Simulation summary

* Ca2YAuO6 (Fm-3m): r²SCAN D_calc 5.617 g cm⁻³, ⟨dNN⟩ 2.156 Å, length of lattice vector a 8.175 Å, ⟨d⟩ from the Ca site to its 12 NNs 2.892 Å
* BaSn2N2 (R-3m): r2SCANh theoretical direct band gap 0.686 eV
* Mg2Zn2CdS5 (Cm): HSE06 theoretical energy band gap 3.29 eV
* Zr2CSn MAX phase: r²SCAN (remark: without LO-TO splitting) highest optical phonon frequency at Γ 551 cm⁻¹
* Ba8Sb3As (Amm2): rVV10 (remark: doubtful: it includes the strain energy of another functional's geometry) energy relative to the composition-weighted average of Ba2As and Ba2Sb in their I4/mmm forms 6.483 meV per atom
* AgCu2I4 (P-42m), +2.4% (001) biaxial strain: r²SCAN (remark: without LO-TO splitting) highest optical phonon frequency at Γ 150 cm⁻¹
* HfTi3N4 (Pmmm): PBEsol electronic density of states near the Fermi level (within about 0.2 eV) 0.379 states/eV per atom, G_VRH 186.3 GPa, E_Hill 459.7 GPa, νH 0.234, vL (polycrystal) 8.224 km s⁻¹, shear sound speed (polycrystalline) 4.846 km s⁻¹
* Mg5SSeTe3 (R3m), +1.6% [0001] uniaxial strain: GW (G₀W₀@PBEsol) theoretical direct band gap 2.709 eV
* BaCaAu2Ag2 (P-3m1): r²SCAN V/N 25.7 A^3/atom
* TiNb3 (P4/mmm): HSE06 (remark: doubtful: it includes the strain energy of another functional's geometry) formation energy 0.07 eV atom⁻¹
* V3Mo2 (I4/mmm): PBEsol ρ(300 K) 10.1 μΩ·cm
* B2Ga2Al3Sb7 (R3m): PBEsol softest optical mode frequency at q = 0 (negative if unstable) 27.72 cm⁻¹
* Sc2InAlN4 (Pm): DSH theoretical direct band gap 3.564 eV
* MgZnSe2 (R3m), -1.2% (0001) biaxial strain: PBEsol+U theoretical energy band gap 1.88 eV
* CaZnSi2 (R-3m): PET-OMAD-S (machine-learned potential) (remark: without LO-TO splitting) highest optical phonon frequency at Γ 275 cm⁻¹
* SrPbCu2P2 (P-3m1), using the SrPbCu2As2 cell parameters: PET-OMat-S (machine-learned potential) softest optical mode frequency at q = 0 (negative if unstable) 40.06 cm⁻¹
* LiNa2BN2 (I4/mmm): PET-OMAD-S (machine-learned potential) formation energy -0.43 eV atom⁻¹
* In4TeSe2S (Cm), -3% (100) biaxial strain: HSE06+D3(BJ) softest optical mode frequency at q = 0 (negative if unstable) 40.63 cm⁻¹
* Rb3Sc2AlSb3H3 (R3): WC formation energy -0.40 eV atom⁻¹
* AuIrS2 (R-3m): LDA (remark: doubtful: it includes the strain energy of another functional's geometry) formation energy -0.42 eV atom⁻¹
* MgTe (F-43m): PBEsol V/N 33.4 A^3/atom [experiment: MgTe (P63mc): volume = 32.42 Å³/atom (diffraction)]
* VPd3 (Pm-3m), +0.8% (111) biaxial strain: optB88-vdW (remark: not the ground state) V/N 14.9 A^3/atom [experiment: unstrained VPd3 (I4/mmm): volume = 14.34 Å³/atom (diffraction)]
* Sc4SnO8 (C2/m), using the Ga4SnO8 cell parameters: B3LYP theoretical energy band gap 6.15 eV
* In3GaAsSb3 (Pm): PBEsol formation energy -0.09 eV atom⁻¹
* K2EuCdBiSb (I212121): HSE06 magnetic moment 1.17 μ_B/atom
* In2GaAlSbAs2P (Cm): PBEsol formation energy -0.21 eV atom⁻¹
* ScTiCu4ZnAl (P4/mmm): PBEsol V/N 13.6 A^3/atom
* Zr4IrGa (I422): r2SCAN+SOC V/N 20.0 A^3/atom
* Sr4MgCdP2As2 (Pm): HSE06 formation energy -1.05 eV atom⁻¹
* Nb2MoRu4Rh (P4/mmm): PBEsol bulk elastic modulus 282 GPa
* Ba3Ca3BiSb2H3 (R32): PBEsol formation energy -0.84 eV atom⁻¹
* Al2TaC3 (P-3m1): HSE06 softest optical mode frequency at q = 0 (negative if unstable) 23.44 cm⁻¹